* C15 NbCo2 in Fd-3m, -1.5% uniaxial strain along [001]: PET-OMat-S (machine-learned potential) volume 12.6 Å3/atom [lab value: unstrained NbCo2 (Fd-3m): volume 12.95 Å³/atom (diffraction)]
* tetragonal GaBN$_{2}$ in P$\bar{4}$m2: r2SCAN volume 8.4 Å3/atom